Computed values

hybrid DFT (HSE06) run on PtTa8 (I4/mmm, no. 139), (100)-oriented surface, 19.2 Å thick layer finished: vacuum work function = 3.90 eV
r2SCAN+rVV10 run on Al2Ru (Fddd, no. 70), (010)-oriented surface, 6.0 Å thick layer (remark: doubtful: it includes the strain energy of another functional's geometry) finished: E_surf = 2.80 J/m^2
HSEsol run on BaF8Sr2Zn (P2/m, no. 10), neutral vacancy on the Sr sublattice, cell size N_atoms = 36 finished: computed largest energy gap near the Fermi level = 6.662 eV, computed occupied-unoccupied gap = 0.000 eV, total spin magnetic moment of the cell = 2 μB, highest spin magnetic moment among all atomic sites = 0.184 μB
SOGGA run on Ga3Pt4SbSr2 (P-4m2, no. 115), neutral Sb antisite on the Ga site (5-fold site), cell size N_atoms = 30 finished: DOS near EF (about ±0.4 eV) = 0.432 states/eV per atom
DFT-PBEsol run on LiNbO3-type LiO3Ta, Au replacing Ta, sublattice concentration 1/14 finished: energy of substitution = 11.39 eV
hybrid DFT (HSE06) run on AuPd6Pt (P4/mmm, no. 123), Ni replacing Pt, sublattice concentration 1/4 (remark: doubtful: it includes the strain energy of another functional's geometry) finished: energy of substitution = -1.96 eV
DFT (LDA) run on Ga2SeTe2 (Cc, no. 9) finished: computed largest energy gap near the Fermi level = 1.011 eV, computed occupied-unoccupied gap = 1.011 eV [lab value: Ga2SeTe2 (defect zincblende with ordered vacancy planes, F-43m): band gap 1.22 eV (optical transmission and reflectance)]
WC run on Ni5SnAs2 (Immm) (remark: doubtful: it includes the strain energy of another functional's geometry) finished: enthalpy of formation = -0.22 eV/atom
DFT-PBEsol run on Mg3HgSe4 (Cm) finished: harmonic average of the effective mass of holes over crystal directions = 0.246 m_e
MACE-MPA-0 (machine-learned potential) run on BaCo2Si2 (I4/mmm, no. 139) finished: Hill-averaged shear modulus GH = 40.73 GPa, VRH Young's modulus = 104.4 GPa, C11 = 147.5 GPa, C12 = 35.74 GPa, C13 = 64.00 GPa, C33 = 98.29 GPa
DFT (LDA) run on Pb3SnS4 (P21/m), neutral Sn vacancy, 32-atom cell, from the pure elements (remark: doubtful: it includes the strain energy of another functional's geometry) finished: formation energy E_f = 2.30 eV
MACE-MPA-0 (machine-learned potential) run on Ge2Mn3Sn (P6/mmm, no. 191), Si replacing Ge, sublattice concentration 1/12 finished: energy of substitution = -0.24 eV
DFT-PBEsol run on CoSiSr (P4/nmm, no. 129), (100)-oriented surface, 3.9 Å thick layer finished: E_surf = 1.21 J/m^2
r2SCAN+rVV10 run on Ni3Sn2 (R-3m), (10-11) surface, 4.4 Å film (remark: doubtful: it includes the strain energy of another functional's geometry) finished: E_surf = 1.45 J/m^2
DFT-PBEsol run on coesite (O2Si), Zn replacing Si (site 1 of 2), sublattice concentration 1/8 finished: energy of substitution = 9.02 eV
hybrid DFT (HSE06) run on Co5Nb (F-43m, no. 216), Ta replacing Nb, sublattice concentration 1/4 (remark: doubtful: the cells may be in different spin or electronic states, so their differences needn't come from the stated change) finished: DOS near EF (about ±0.4 eV) = 0.356 states/eV per atom, spin polarisation in the vicinity of the Fermi level = -5.85 %, total spin magnetic moment of the cell = 32.65 μB, highest spin magnetic moment among all atomic sites = 2.021 μB
HISS run on Bi3OSe3 (P63/m, no. 176), H replacing O, sublattice concentration 1/4 (remark: doubtful) finished: DOS near EF (about ±0.4 eV) = 0.324 states/eV per atom
SCAN run on F2HNa (Pnnm, no. 58), (001)-oriented surface, 10.3 Å thick layer finished: EA = 1.13 eV
DFT-PBEsol run on Ag3Ti2 (P4/nmm, no. 129), (100)-oriented surface, 5.0 Å thick layer finished: DOS near EF (about ±0.2 eV) = 1.065 states/eV per atom, spin polarisation in the vicinity of the Fermi level = 0.85 %, highest spin magnetic moment among all atomic sites = 1.056 μB
BEEF-vdW run on Al4Co2Rh (R-3m, no. 166), neutral vacancy on the Co sublattice, 28-atom supercell, elemental reference states (remark: doubtful: it includes the strain energy of another functional's geometry) finished: formation energy E_f = 0.95 eV
r2SCAN+D3(BJ) run on Y4In2O (I4/mmm), neutral Y-on-In antisite, 35-atom cell finished: DOS near EF (about ±0.4 eV) = 0.600 states/eV per atom
r2SCAN+rVV10 run on Fe2Pt2PdNi3 (P4mm), Zn substituting for Ni (next to 4 Fe, 6 Ni and 2 Pd), 1 in 12 (remark: doubtful: it includes the strain energy of another functional's geometry) finished: energy of substitution = -0.11 eV
HSE06+D3(BJ) run on NbTe5 (Cmcm), Sb substituting for Nb, 1 in 6 finished: DOS near EF (about ±0.4 eV) = 0.304 states/eV per atom
LDA+U run on Rb2PdN2O4Cl2 (Cmce), neutral Cu interstitial, 44-atom cell (remark: doubtful: a missing or small moment may come from starting with too little spin, or none) finished: total spin magnetic moment of the cell = 0.000 μB, highest spin magnetic moment among all atomic sites = 0.000 μB
hybrid DFT (HSE06) run on AuI2Rb3 (I4/mmm, no. 139) finished: V/N = 49.9 Å3/atom
hybrid DFT (HSE06) run on Al2GaRu3 (Cmmm, no. 65), (010)-oriented surface, 6.3 Å thick layer finished: computed band gap Eg = 0.00 eV
DFT-PBEsol run on Ba5Sr2, (11-20) film, about 10 Å thick ({110} on the underlying cubic axes), with Ca for the outermost Ba finished: vacuum work function = 2.57 eV
DFT-PBEsol run on In2LaNi4Pr (C2/m, no. 12) finished: V/N = 18.3 Å3/atom
DFT (r2SCAN) run on CdPb2S3 (Imm2, no. 44), (100)-oriented surface, 6.3 Å thick layer finished: E_surf = 0.64 J/m^2
r2SCAN+SOC run on ThPt2Si2 (Fmmm) finished: V/N = 17.9 Å3/atom
DFT-PBEsol run on Ge2Si5Sn7 (Imm2, no. 44), Al replacing Sn (site 6 of 7), sublattice concentration 1/14 (remark: doubtful: it relaxed to a cell whose proportions differ from the given one's by over 8%) finished: energy of substitution = 0.03 eV
HSEsol run on CaScPt2Al (I-4m2), (100) surface, 12.5 Å film finished: DOS near EF (about ±0.2 eV) = 0.443 states/eV per atom